First-principles data

Ti8CO4 (P-4m2) by r2SCAN -> cell volume per atom 11.5 Å³/atom
AgLa8Ba3F32 (P1) by PBE0 -> cell volume per atom 14.8 Å³/atom
Cu3SiSe4 (I-42m) by r2SCAN -> cell volume per atom 20.5 Å³/atom
TbCoSi2 (Cmcm) by r2SCAN -> cell volume per atom 16.1 Å³/atom; vs experiment: volume 16.27 Å³/atom (diffraction)
ZnBePtRh (F-43m) by r2SCAN -> cell volume per atom 12.4 Å³/atom
Zn7Pt4La3 (Immm) by r2SCAN -> cell volume per atom 19.2 Å³/atom
In5La3O12 (Ia-3d) by r2SCAN -> cell volume per atom 14.9 Å³/atom
Zr2PbC (P63/mmc) by r2SCAN -> cell volume per atom 18.7 Å³/atom
CsNiS3C3N3 (P21/c) by r²SCAN+rVV10 -> cell volume per atom 20.3 Å³/atom; vs experiment: volume 20.51 Å³/atom (15 K, diffraction)
Pb3SrS4 (Pm-3m) by HSE06 -> cell volume per atom 26.8 Å³/atom
Zn8SbO14B2H3 (C2) by r²SCANh -> cell volume per atom 12.6 Å³/atom
Mn6Ga2N (P4/mmm) by r2SCAN -> cell volume per atom 13.6 Å³/atom
PdY3Ge3 (C2/m) by r2SCAN -> cell volume per atom 21.4 Å³/atom
MnZnGeO4 (P4322) by r²SCAN+U+rVV10 -> cell volume per atom 10.7 Å³/atom
Mg2GaPN4 (Pmn21) by r2SCAN -> cell volume per atom 11.0 Å³/atom
CuSbAs2 (I-42d) by HSE06+D3 -> cell volume per atom 23.1 Å³/atom
GaCuMn (P63/mmc) by r2SCAN -> cell volume per atom 13.8 Å³/atom
RhPdPb4 (I422) by r²SCAN+rVV10 -> cell volume per atom 22.4 Å³/atom
K2NiF4-type Rb2MgF4 (I4/mmm) by r2SCAN -> cell volume per atom 16.2 Å³/atom
Cu3Pd2Pr (Imm2) by r2SCAN -> cell volume per atom 16.4 Å³/atom
AlRb6Sb3 (P21/m) by r²SCAN+rVV10 -> cell volume per atom 39.7 Å³/atom; vs experiment: volume 40.44 Å³/atom (diffraction)
RuSc5 (C2/m) by r2SCAN -> cell volume per atom 22.2 Å³/atom
BeZnO2 (I-42d) by r2SCAN -> cell volume per atom 9.0 Å³/atom
ReTeSe (F-43m) by r2SCAN -> cell volume per atom 22.7 Å³/atom